Relaxed structures from a DFT study of Au on Pb's site in PbZrO3 (Pbam)

They can include metastable forms and reference structures, such as a clean host or a free molecule. Learned potentials proposed many of the starting structures, and made any amorphous part.

A periodic cell (AuO48Pb15Zr16, charge -2, atomic moments summing to 0.7 μB), relaxed in r2SCAN:
80
Lattice="-5.9157 0 8.2202 5.9157 0 8.2202 0 11.8259 0" pbc="T T T"
O 0.041 2.947 1.672
O -0.212 9.016 1.899
Zr -1.41 7.386 2.037
Zr -1.47 1.49 2.085
Zr 1.411 4.403 2.061
O 0.064 5.971 2.192
O -0.022 11.785 2.296
Au 1.7 1.377 4.035
Pb -1.118 10.393 4.027
O -1.584 1.778 4.101
O 1.634 4.156 4.102
Pb -1.833 4.476 4.131
Pb 1.764 7.398 4.057
O -1.648 7.74 4.102
O 1.322 9.974 4.098
O -2.925 5.862 5.769
O 2.991 5.881 5.796
O 0.001 5.908 6.008
O -0.086 11.723 5.957
Zr -1.47 1.476 6.109
Zr 4.329 1.452 6.119
Zr 1.403 4.411 6.14
Zr 1.528 10.388 6.129
O -2.937 11.816 6.139
Zr -1.41 7.399 6.158
Zr -4.374 10.374 6.167
O 3.127 11.641 6.18
O -3.158 8.709 6.35
O 2.727 8.688 6.371
O -0.127 8.932 6.364
O 0.071 2.907 6.525
O -2.835 3.047 6.47
O 3.103 3.064 6.472
Pb -4.731 1.547 8.105
Pb -1.24 10.459 8.128
O 4.726 1.112 8.177
Pb -1.745 4.328 8.183
Pb 4.157 4.334 8.231
O -4.17 4.845 8.213
O 1.737 4.828 8.212
O -1.795 7.102 8.215
O 4.138 7.113 8.216
Pb -4.189 7.449 8.229
Pb 1.718 7.473 8.163
Pb 4.67 10.421 8.231
O -4.734 10.58 8.22
O 1.196 10.585 8.214
O -1.194 1.126 8.256
Pb 1.18 1.57 8.295
O 3.051 3.015 9.938
O -2.824 3.06 9.938
O 0.101 2.901 9.977
O -3.242 8.641 10.093
O 2.71 8.67 10.099
Zr -1.432 7.402 10.248
O -0.253 9.079 10.158
Zr 1.545 10.386 10.246
O -2.721 11.577 10.236
Zr -1.587 1.461 10.312
Zr 1.411 4.462 10.26
Zr -4.37 10.396 10.279
O 3.047 11.752 10.322
O 0.044 5.984 10.44
O 0.112 0.101 10.595
O -2.903 5.87 10.648
O 3.017 5.845 10.657
Pb 1.199 1.452 12.34
O -1.182 1.849 12.327
O 1.626 4.064 12.323
Pb -1.812 4.541 12.341
Pb 1.825 7.461 12.289
O -1.662 7.763 12.321
O 1.358 10.044 12.323
Pb -1.116 10.254 12.279
O 0.09 0.086 14.068
O 0.009 5.955 14.21
Zr 1.406 4.471 14.387
Zr -1.44 7.412 14.387
O -0.221 9.056 14.518
O 0.124 2.883 14.669

A periodic cell (AuO48Pb15Zr16, atomic moments summing to 0.9 μB), relaxed in r2SCAN with forces of up to 0.23 eV/Å left:
80
Lattice="-5.9157 0 8.2202 5.9157 0 8.2202 0 11.8259 0" pbc="T T T"
O 0.07 2.89 1.687
O -0.145 8.929 1.844
Zr 1.435 4.391 2.038
Zr -1.407 7.359 2.039
Zr -1.496 1.446 2.095
O 0.013 5.866 2.254
O -0.089 11.73 2.26
O -1.714 1.776 4.101
O 1.673 3.779 4.113
Pb -1.818 4.483 4.066
Pb 1.776 7.433 4.067
O -1.642 7.741 4.099
O 1.321 9.976 4.098
Pb -1.127 10.335 4.12
Au 1.063 1.861 4.66
O 0.202 0.234 5.624
O 3.007 5.849 5.693
O -2.864 5.82 5.8
O 0.105 6.012 5.963
Zr -1.595 1.449 6.145
Zr 4.369 1.46 6.139
Zr 1.564 10.37 6.133
O -2.787 11.643 6.101
O 3.125 11.665 6.052
Zr 1.5 4.523 6.202
Zr -1.407 7.397 6.154
Zr -4.384 10.353 6.162
O -3.229 8.626 6.319
O 2.687 8.671 6.344
O -0.297 9.148 6.289
O 0.039 2.97 6.409
O -2.888 2.978 6.505
O 3.089 3.037 6.5
O -1.148 1.091 8.193
O 4.712 1.108 8.179
Pb -4.754 1.533 8.173
Pb -1.765 4.36 8.169
O -4.158 4.803 8.226
O 1.727 4.84 8.205
O -1.778 7.077 8.206
O 4.127 7.077 8.199
Pb -4.198 7.476 8.241
Pb 1.747 7.471 8.246
O -4.713 10.555 8.203
O 1.143 10.655 8.168
Pb 1.257 1.474 8.331
Pb 4.234 4.275 8.255
Pb -1.274 10.341 8.268
Pb 4.702 10.391 8.313
O 3.09 3.048 9.935
O -2.783 3.063 9.933
O 0.183 2.807 10.038
O 2.79 8.732 10.035
O -3.17 8.69 10.058
O -0.174 8.971 10.05
O 2.903 0.026 10.254
Zr -1.566 1.442 10.263
Zr 1.423 4.447 10.263
Zr -1.436 7.379 10.273
Zr 1.523 10.347 10.25
Zr -4.389 10.389 10.294
O -2.884 11.737 10.331
O -0.047 5.868 10.436
O 0.028 0.016 10.577
O 2.974 5.869 10.643
O -2.962 5.836 10.709
Pb 1.178 1.454 12.239
O -1.334 1.806 12.307
O 1.628 4.056 12.326
Pb -1.72 4.465 12.267
O -1.642 7.771 12.316
O 1.366 10.016 12.305
Pb 1.82 7.437 12.372
Pb -1.148 10.323 12.39
O 0.121 0.082 14.037
O 0.053 5.981 14.199
Zr 1.411 4.455 14.369
Zr -1.429 7.395 14.376
O -0.247 9.056 14.502
O 0.101 2.906 14.677

A periodic cell (AuO48Pb15Zr16, charge +2, atomic moments summing to 0.9 μB), relaxed in r2SCAN with forces of up to 0.27 eV/Å left:
80
Lattice="-5.9157 0 8.2202 5.9157 0 8.2202 0 11.8259 0" pbc="T T T"
O 0.029 2.935 1.634
O -0.122 8.916 1.775
Zr -1.406 1.471 2.046
Zr 1.453 4.378 2.019
Zr -1.394 7.351 2.072
O 0.051 5.89 2.234
O -0.122 11.718 2.267
Pb 1.771 7.428 3.928
Pb -1.181 10.368 4.003
O -1.752 1.721 4.081
O 1.746 3.815 4.097
O -1.57 7.742 4.11
O 1.273 10.03 4.095
Pb -1.765 4.435 4.187
Au 2.015 1.961 4.857
O 2.855 5.959 5.706
O -3.005 5.969 5.774
O -0.312 11.514 5.942
O 2.571 0.358 5.989
O 0.456 2.574 6.027
O -0.109 5.753 5.989
Zr -1.444 1.424 6.118
Zr 1.471 10.351 6.122
O -3.143 0.189 6.156
Zr 1.475 4.56 6.222
Zr -1.41 7.389 6.168
Zr -4.387 10.348 6.162
O -2.635 3.162 6.413
O -3.002 8.855 6.411
O 0.01 8.825 6.509
O 2.893 8.876 6.479
O 3.375 3.312 6.598
Pb -1.217 10.395 8.11
O 4.476 1.084 8.196
O -1.125 1.282 8.196
Pb -1.736 4.379 8.229
O 1.64 4.749 8.237
O -4.14 4.818 8.207
O 4.159 6.882 8.207
O -1.767 7.019 8.223
Pb -4.185 7.478 8.204
Pb 1.718 7.573 8.228
O -4.738 10.651 8.201
O 1.227 10.771 8.213
Pb -4.326 1.437 8.287
Pb 1.458 1.394 8.334
Pb 4.724 10.3 8.256
Pb 4.14 4.42 8.405
O -2.888 2.974 9.814
O 3.106 3.11 9.964
O 2.848 8.799 10.003
O -0.099 8.947 9.982
O -3.158 8.694 10.102
O -2.968 11.822 10.104
Zr -1.402 7.411 10.25
Zr -1.5 1.472 10.256
O 0.133 2.819 10.305
Zr 1.39 4.444 10.32
Zr -4.372 10.39 10.264
Zr 1.517 10.364 10.277
O 2.775 0.179 10.368
O -0.013 5.91 10.567
O -0.105 11.777 10.649
O -2.944 5.834 10.689
O 2.948 5.912 10.65
Pb 1.648 1.485 12.263
Pb 1.798 7.362 12.303
O -1.621 7.707 12.324
O 1.306 10.053 12.329
Pb -1.166 10.419 12.289
O -1.998 1.69 12.361
O 1.737 4.024 12.355
Pb -1.633 4.631 12.356
O -0.204 11.685 14.065
O -0.083 5.814 14.15
Zr 1.444 4.459 14.395
Zr -1.425 7.415 14.363
Zr -1.318 1.513 14.478
O 0.291 2.737 14.557
O -0.057 8.866 14.649

A periodic cell (AuO48Pb15Zr16, charge +3), relaxed in r2SCAN with forces of up to 0.15 eV/Å left:
80
Lattice="-5.9157 0 8.2202 5.9157 0 8.2202 0 11.8259 0" pbc="T T T"
O 0.007 2.98 1.769
O -0.237 9.063 1.791
Zr -1.518 1.514 2.126
Zr 1.431 4.338 2.112
Zr -1.449 7.38 2.091
Zr 1.478 10.145 2.058
O 0.209 6.14 2.575
O 0.17 0.078 2.672
Au 1.531 0.353 4.134
O -1.685 1.829 4.132
O 1.714 4.135 4.133
Pb -1.787 4.455 4.132
Pb 1.615 7.014 4.136
O -1.73 7.774 4.135
O 1.435 9.167 4.128
Pb -1.535 10.431 4.127
O 0.173 0.078 5.6
O 2.852 0.061 5.687
O 0.207 6.137 5.691
O 2.892 6.105 5.681
O -2.809 5.768 5.921
O -2.755 11.646 6.039
Zr -1.52 1.513 6.138
Zr 4.4 1.49 6.164
Zr 1.431 4.339 6.155
Zr -1.452 7.379 6.174
Zr 1.479 10.143 6.214
Zr -4.374 10.369 6.243
O 3.154 3.158 6.372
O -3.161 8.671 6.402
O -2.918 2.93 6.537
O 0.005 2.98 6.494
O -0.228 9.052 6.484
O 2.933 8.852 6.581
O 4.664 1.095 8.225
Pb -4.745 1.519 8.156
Pb -1.734 4.336 8.188
O 1.744 4.812 8.187
O -1.707 7.02 8.231
Pb -4.134 7.345 8.225
Pb 4.599 10.284 8.196
O 1.297 10.69 8.173
O -1.249 1.1 8.263
Pb 1.167 1.518 8.323
Pb 4.187 4.334 8.291
O -4.171 4.809 8.3
O 4.21 7.024 8.258
Pb 1.775 7.345 8.264
Pb -1.328 10.269 8.288
O -4.634 10.686 8.312
O -2.979 8.86 9.896
O 0.103 2.883 10.03
O 3.002 2.936 9.952
O -2.76 3.16 10.117
O 2.741 8.659 10.107
O -0.15 9.055 10.08
Zr 1.537 10.373 10.242
Zr -1.517 1.489 10.32
Zr 1.428 4.445 10.285
Zr -1.37 7.406 10.313
O 0.066 5.96 10.405
O 0.095 0.084 10.545
O 3.165 11.642 10.45
O 3.102 5.775 10.573
O -3.068 0.064 10.797
O -3.027 6.107 10.802
Pb 1.75 7.524 12.332
Pb 1.231 1.511 12.352
O -1.223 1.871 12.353
O 1.641 4.075 12.354
Pb -1.761 4.369 12.35
O -1.424 7.828 12.353
O 1.422 10.018 12.354
Pb -1.114 10.229 12.364
O 0.092 0.082 14.162
O 0.056 5.953 14.306
Zr 1.426 4.448 14.419
Zr -1.371 7.406 14.395
O -0.154 9.06 14.615
O 0.1 2.884 14.683

A periodic cell (AuO48Pb15Zr16, charge +3), relaxed in r2SCAN with forces of up to 0.13 eV/Å left:
80
Lattice="-5.9157 0 8.2202 5.9157 0 8.2202 0 11.8259 0" pbc="T T T"
O -0.203 9.054 1.96
Zr 1.475 4.426 2.134
Zr -1.385 7.355 2.054
O 0.015 5.862 2.258
O 0.127 2.784 2.511
O 0.145 0.18 2.604
O -2.517 1.461 4.096
Au 0.4 1.52 4.104
O 1.9 4.281 4.109
Pb -1.727 4.454 4.084
Pb 1.83 7.415 4.103
O -1.639 7.734 4.107
O 1.424 9.959 4.105
Pb -1.139 10.143 4.124
O 0.163 0.199 5.62
O 0.084 2.797 5.682
O -2.897 5.823 5.744
O 0.052 5.897 5.947
O 3.076 5.847 5.981
Zr 1.472 4.411 6.08
Zr 1.621 10.379 6.12
O 3.217 11.666 6.134
Zr -1.656 1.411 6.177
Zr 4.399 1.502 6.154
Zr -1.385 7.333 6.151
Zr -4.337 10.302 6.155
O -0.226 9.074 6.253
O -3.163 8.663 6.411
O 2.759 8.706 6.372
O -2.713 11.566 6.411
O -2.87 2.974 6.542
O 3.062 2.97 6.454
Pb -4.651 1.372 8.036
Pb 4.187 4.373 8.054
Pb 1.804 7.379 8.119
Pb -1.31 10.233 8.147
O 4.832 1.15 8.242
O -1.093 1.27 8.189
O 1.669 4.715 8.178
O -1.702 7.094 8.206
O 4.226 7.138 8.224
Pb 4.612 10.268 8.24
O -4.805 10.709 8.247
O 1.108 10.686 8.166
Pb 1.294 1.353 8.328
Pb -1.778 4.354 8.274
O -4.134 4.765 8.266
Pb -4.133 7.394 8.285
O 3.142 3.024 9.902
O -2.735 3.065 10.05
O -3.134 8.729 10.049
O 2.77 8.653 10.028
O 3.074 11.662 10.012
Zr 4.28 1.412 10.23
O 0.256 2.786 10.152
Zr 1.474 4.435 10.194
O -0.206 9.08 10.192
Zr -1.525 1.472 10.268
Zr -1.375 7.35 10.258
Zr 1.576 10.269 10.253
Zr -4.314 10.37 10.296
O -2.727 11.68 10.332
O -2.892 5.903 10.525
O 0.056 5.905 10.469
O 0.331 0.22 10.701
O 2.983 5.829 10.712
Pb 1.167 1.61 12.203
O -1.187 1.845 12.34
Pb -1.663 4.485 12.285
Pb 1.805 7.355 12.344
O -1.648 7.746 12.328
O 1.476 10.08 12.329
Pb -1.135 10.192 12.256
O 1.566 3.779 12.37
O 0.509 0.444 14.006
O 0.139 6.022 14.207
Zr 1.431 4.432 14.437
Zr -1.363 7.386 14.385
O -0.223 9.145 14.478
O -0.004 3.044 14.757

A periodic cell (AuO48Pb15Zr16, charge +1), relaxed in r2SCAN:
80
Lattice="-5.9157 0 8.2202 5.9157 0 8.2202 0 11.8259 0" pbc="T T T"
O -0.017 8.85 1.694
Zr -1.361 7.385 2.033
O 0.3 2.718 2.089
O -0.03 5.804 2.201
O -0.22 11.566 2.174
O -1.302 1.47 4.107
Au 0.385 2.582 4.106
O 1.769 4.011 4.106
Pb -1.851 4.67 4.103
Pb 1.84 7.47 4.098
O -1.567 7.69 4.106
O 1.266 10.064 4.106
Pb -1.12 10.453 4.104
O 2.924 5.96 5.738
O -2.987 5.956 5.782
O -0.029 5.806 6.014
O -0.221 11.563 6.038
O 2.945 0.061 6.081
Zr 4.369 1.502 6.135
O 0.303 2.719 6.124
Zr 1.568 10.423 6.146
O -3.105 0.152 6.169
Zr 1.557 4.524 6.226
Zr -1.362 7.387 6.178
Zr -4.39 10.351 6.151
Zr -1.529 1.409 6.25
O -2.697 3.111 6.375
O 3.271 3.208 6.414
O -3.013 8.827 6.412
O 2.832 8.782 6.386
O -0.014 8.846 6.525
Pb -4.582 1.422 8.092
Pb -1.154 10.308 8.104
O -1.109 1.289 8.239
O 4.8 1.298 8.194
Pb -1.661 4.393 8.152
O 1.799 4.742 8.229
O -4.126 4.755 8.203
O -1.75 7.01 8.227
O 4.168 7.005 8.205
Pb -4.152 7.561 8.229
Pb 1.76 7.564 8.209
O -4.68 10.723 8.204
O 1.236 10.724 8.229
Pb 1.329 1.414 8.346
Pb 4.258 4.397 8.283
Pb 4.762 10.308 8.334
O -2.673 3.183 9.983
O 2.901 8.825 10.021
O -0.052 8.915 9.986
O 0.289 2.751 10.12
O 3.219 3.114 10.07
O -3.087 8.781 10.053
Zr 4.384 1.413 10.185
Zr -4.352 4.523 10.209
O 2.815 0.148 10.263
Zr -1.548 1.507 10.299
Zr 1.433 4.441 10.278
Zr -1.385 7.405 10.269
Zr -4.347 10.425 10.286
Zr 1.526 10.351 10.283
O -2.963 0.055 10.353
O -0.059 5.832 10.442
O -0.052 11.779 10.635
O -2.989 5.958 10.687
O 2.931 5.955 10.652
Pb 1.179 1.538 12.332
O -1.284 1.865 12.326
O 1.625 4.105 12.327
Pb 1.84 7.435 12.325
O -1.594 7.759 12.327
O 1.362 10.021 12.326
Pb -1.17 10.449 12.322
Pb -1.615 4.483 12.361
O -0.056 11.776 14.016
O -0.078 5.816 14.202
Zr 1.436 4.442 14.377
Zr -1.388 7.412 14.387
O 0.298 2.747 14.527
O -0.048 8.91 14.666

A periodic cell (AuO48Pb15Zr16, atomic moments summing to 0.9 μB), relaxed in r2SCAN with forces of up to 0.11 eV/Å left:
80
Lattice="-5.9157 0 8.2202 5.9157 0 8.2202 0 11.8259 0" pbc="T T T"
O -0.045 8.847 1.711
O 0.218 2.772 1.813
Zr -1.384 7.382 2.03
O -0.042 5.806 2.2
O -0.188 11.591 2.173
O -1.388 1.406 4.091
Au 0.406 2.473 4.089
O 1.776 4.02 4.091
Pb -1.847 4.623 4.082
Pb 1.822 7.423 4.107
O -1.603 7.669 4.092
O 1.271 10.035 4.091
Pb -1.136 10.517 4.098
O 2.941 5.919 5.745
O -2.967 5.901 5.763
O -0.019 5.827 5.978
O -0.171 11.607 6.01
O 2.985 11.814 6.026
O -3.045 0.065 6.122
Zr 4.357 1.482 6.115
Zr -4.391 10.35 6.143
Zr 1.559 10.399 6.124
Zr -1.537 1.421 6.223
Zr 1.513 4.473 6.199
Zr -1.378 7.377 6.155
O 0.205 2.787 6.36
O -2.758 3.07 6.383
O 2.791 8.734 6.359
O -3.077 8.757 6.367
O 3.183 3.12 6.453
O -0.058 8.861 6.473
Pb -4.653 1.46 8.136
Pb -1.689 4.389 8.138
Pb -1.161 10.32 8.091
O -1.164 1.169 8.241
O 4.748 1.154 8.165
O -4.126 4.769 8.193
O 1.781 4.774 8.213
O -1.769 7.012 8.204
O 4.147 7.014 8.198
Pb -4.168 7.527 8.216
Pb 1.75 7.527 8.192
O -4.697 10.669 8.191
O 1.226 10.675 8.211
Pb 1.267 1.464 8.258
Pb 4.227 4.385 8.26
Pb 4.749 10.314 8.314
O -2.701 3.149 9.979
O 3.175 3.083 10.026
O -3.106 8.752 10.032
O 2.86 8.779 10.022
O -0.096 8.927 9.994
O 0.252 2.754 10.055
Zr 4.378 1.417 10.179
Zr -4.411 4.475 10.204
O 2.844 0.089 10.292
Zr -1.564 1.475 10.286
Zr 1.414 4.434 10.258
Zr -1.409 7.4 10.25
Zr 1.523 10.343 10.263
Zr -4.362 10.395 10.279
O -2.959 0.011 10.365
O -0.077 5.824 10.411
O 2.933 5.912 10.645
O -2.994 5.933 10.659
O -0.039 11.782 10.655
Pb 1.174 1.483 12.284
O -1.289 1.869 12.311
O 1.596 4.08 12.312
Pb -1.681 4.486 12.279
Pb 1.829 7.438 12.34
O -1.615 7.726 12.311
O 1.358 9.99 12.312
Pb -1.165 10.4 12.332
O -0.023 11.795 13.972
O -0.039 5.856 14.212
Zr 1.414 4.426 14.362
Zr -1.404 7.391 14.375
O 0.221 2.78 14.597
O -0.116 8.945 14.61

A periodic cell (AuO48Pb15Zr16, charge -3), relaxed in r2SCAN with forces of up to 0.15 eV/Å left:
80
Lattice="-5.9157 0 8.2202 5.9157 0 8.2202 0 11.8259 0" pbc="T T T"
O 0.067 2.905 1.689
O -0.125 8.927 1.929
Zr -1.407 7.403 2.026
Zr -1.461 1.484 2.087
Zr 1.397 4.407 2.065
O -0.018 5.9 2.185
O -0.076 11.737 2.268
Pb -1.146 10.369 4.012
O -1.557 1.753 4.108
O 1.628 4.193 4.105
Pb -1.847 4.465 4.092
O -1.639 7.754 4.11
O 1.291 9.936 4.088
Pb 1.744 7.405 4.15
Au 1.758 1.225 4.572
O -2.94 5.886 5.759
O 2.999 5.901 5.774
O 0.039 5.934 6.018
O -0.282 11.573 6.039
Zr 4.231 1.427 6.06
Zr -1.491 1.495 6.121
Zr 1.416 4.385 6.147
Zr 1.555 10.492 6.07
O -3.017 0.07 6.179
Zr -1.397 7.389 6.156
Zr -4.376 10.393 6.176
O 2.679 8.669 6.287
O 3.421 11.334 6.301
O -3.124 8.764 6.375
O -0.085 8.898 6.405
O -2.866 3.048 6.461
O 3.146 3.14 6.525
O 0.011 2.97 6.561
Pb -4.769 1.532 8.042
Pb -1.21 10.433 8.024
Pb 1.672 7.544 8.121
O 4.67 1.144 8.154
Pb -1.749 4.319 8.204
Pb 4.191 4.327 8.239
O -4.196 4.821 8.209
O 1.744 4.857 8.216
O -1.79 7.084 8.205
O 4.149 7.154 8.199
O -4.758 10.575 8.208
O 1.246 10.633 8.169
O -1.204 1.175 8.252
Pb -4.16 7.468 8.252
Pb 4.584 10.485 8.26
Pb 1.161 1.558 8.377
O 0.093 2.944 9.966
O -2.826 3.067 10.001
O 3.079 3.063 9.979
O -3.181 8.703 10.033
O 2.759 8.728 10.093
O -0.16 9.018 10.072
Zr 1.402 4.49 10.243
Zr -1.435 7.439 10.25
Zr 1.512 10.387 10.244
O -2.828 11.679 10.233
Zr -1.604 1.442 10.306
Zr -4.381 10.398 10.265
O 3.006 11.801 10.277
O 0.122 0.147 10.508
O 0.014 5.978 10.463
O -2.926 5.891 10.606
O 2.973 5.901 10.697
Pb 1.196 1.455 12.345
O -1.15 1.846 12.307
O 1.623 4.08 12.32
Pb -1.831 4.538 12.284
Pb 1.83 7.439 12.281
O -1.669 7.784 12.307
O 1.374 10.117 12.317
Pb -1.142 10.26 12.47
O 0.09 0.124 14.047
O 0.014 5.977 14.195
Zr 1.387 4.466 14.383
Zr -1.451 7.404 14.386
O -0.246 9.091 14.431
O 0.084 2.896 14.63

A periodic cell (AuO48Pb15Zr16, charge -1), relaxed in r2SCAN with forces of up to 0.22 eV/Å left:
80
Lattice="-5.9157 0 8.2202 5.9157 0 8.2202 0 11.8259 0" pbc="T T T"
O 0.089 2.949 1.44
O -0.053 8.901 1.783
Zr -1.361 7.409 2.042
O -0.07 11.688 2.174
O -0.012 5.841 2.253
O -1.335 1.409 4.107
Au 0.437 2.439 4.107
O 1.751 3.999 4.107
Pb -1.793 4.695 4.109
Pb 1.826 7.405 4.103
O -1.595 7.64 4.106
O 1.311 10.038 4.107
Pb -1.102 10.637 4.103
O -2.931 5.899 5.801
O 2.968 5.884 5.76
O -0.016 5.838 5.96
O -0.077 11.682 6.04
O 3.087 11.739 5.991
O -2.929 0.041 6.109
Zr 4.359 1.476 6.122
Zr 1.591 10.402 6.128
Zr 1.477 4.439 6.236
Zr -1.362 7.411 6.17
Zr -4.334 10.395 6.162
Zr -1.452 1.48 6.27
O -3.078 8.743 6.334
O 2.785 8.706 6.354
O -0.05 8.897 6.433
O -2.789 3.043 6.456
O 3.104 3.044 6.511
O 0.091 2.947 6.773
O 4.724 1.069 8.148
Pb -4.639 1.56 8.107
Pb -1.13 10.367 8.12
Pb -1.665 4.396 8.176
O -4.147 4.855 8.2
O 1.771 4.855 8.233
O -1.74 7.1 8.218
O 4.174 7.098 8.215
Pb -4.14 7.533 8.212
Pb 1.77 7.533 8.216
O -4.642 10.577 8.208
O 1.274 10.576 8.225
O -1.191 1.068 8.287
Pb 1.273 1.556 8.328
Pb 4.248 4.397 8.257
Pb 4.786 10.369 8.312
O -2.817 3.037 9.916
O 0.187 2.846 10.016
O 3.122 3.039 9.977
O -3.135 8.703 10.084
O 2.831 8.736 10.103
O -0.127 8.999 10.11
Zr 4.464 1.481 10.164
Zr -4.436 4.438 10.197
O 2.995 0.033 10.324
Zr -1.555 1.477 10.313
Zr 1.436 4.484 10.28
Zr -1.401 7.423 10.261
Zr -4.324 10.403 10.305
Zr 1.584 10.396 10.269
O -0.025 5.895 10.449
O -2.821 11.732 10.445
O 2.988 5.896 10.633
O 0.081 0.041 10.656
O -2.945 5.883 10.673
Pb 1.198 1.504 12.335
O -1.257 1.874 12.327
O 1.608 4.096 12.327
Pb -1.692 4.579 12.33
Pb 1.861 7.525 12.32
O -1.629 7.723 12.326
O 1.424 10.024 12.326
Pb -1.115 10.387 12.319
O 0.075 0.035 13.998
O -0.035 5.886 14.206
Zr 1.435 4.485 14.374
Zr -1.402 7.425 14.389
O 0.193 2.841 14.633
O -0.12 8.992 14.55

A periodic cell (AuO48Pb15Zr16, atomic moments summing to 0.9 μB), relaxed in r2SCAN with forces of up to 0.12 eV/Å left:
80
Lattice="-5.9157 0 8.2202 5.9157 0 8.2202 0 11.8259 0" pbc="T T T"
O -0.021 8.861 1.718
O 0.238 2.788 1.84
Zr -1.363 7.4 2.042
O -0.026 5.821 2.22
O -0.17 11.608 2.182
O -1.368 1.411 4.107
Au 0.426 2.485 4.105
O 1.789 4.045 4.107
Pb -1.821 4.647 4.106
Pb 1.841 7.431 4.102
O -1.588 7.687 4.106
O 1.286 10.059 4.107
Pb -1.124 10.542 4.105
O -2.969 5.934 5.773
O 2.93 5.96 5.763
O 2.972 0.037 6.047
O -0.028 5.822 5.994
O -0.173 11.605 6.031
O -3.052 0.109 6.143
Zr 4.374 1.496 6.133
Zr 1.576 10.415 6.137
Zr -1.518 1.441 6.239
Zr 1.522 4.493 6.216
Zr -1.364 7.401 6.171
Zr -4.372 10.366 6.156
O 0.239 2.788 6.369
O -2.72 3.103 6.385
O 3.24 3.175 6.421
O -3.032 8.8 6.402
O 2.834 8.776 6.395
O -0.019 8.859 6.499
Pb -1.146 10.339 8.105
O 4.767 1.188 8.177
Pb -4.623 1.477 8.152
Pb -1.667 4.413 8.161
O -4.114 4.777 8.206
O 1.807 4.771 8.226
O -1.747 7.018 8.219
O 4.17 7.016 8.215
Pb -4.149 7.554 8.233
Pb 1.764 7.554 8.203
O -4.675 10.697 8.207
O 1.241 10.698 8.226
O -1.144 1.185 8.255
Pb 1.289 1.471 8.281
Pb 4.251 4.417 8.274
Pb 4.772 10.34 8.33
O -2.691 3.161 9.992
O -3.085 8.773 10.044
O 2.88 8.795 10.033
O -0.069 8.936 10.016
O 0.268 2.77 10.068
O 3.195 3.104 10.052
Zr 4.398 1.443 10.193
Zr -4.388 4.492 10.22
O 2.869 0.104 10.288
Zr -1.541 1.499 10.301
Zr 1.433 4.446 10.276
Zr -1.386 7.41 10.264
Zr -4.339 10.416 10.295
Zr 1.544 10.367 10.277
O -2.935 0.029 10.388
O -0.048 5.845 10.415
O 2.949 5.932 10.661
O -2.984 5.959 10.667
O -0.024 11.792 10.662
Pb 1.195 1.523 12.332
O -1.264 1.882 12.326
O 1.612 4.093 12.327
Pb -1.669 4.481 12.349
Pb 1.849 7.451 12.323
O -1.599 7.741 12.327
O 1.387 10.011 12.326
Pb -1.147 10.425 12.32
O -0.029 11.789 13.99
O -0.062 5.835 14.233
Zr 1.434 4.449 14.379
Zr -1.388 7.415 14.389
O 0.274 2.766 14.581
O -0.065 8.932 14.638
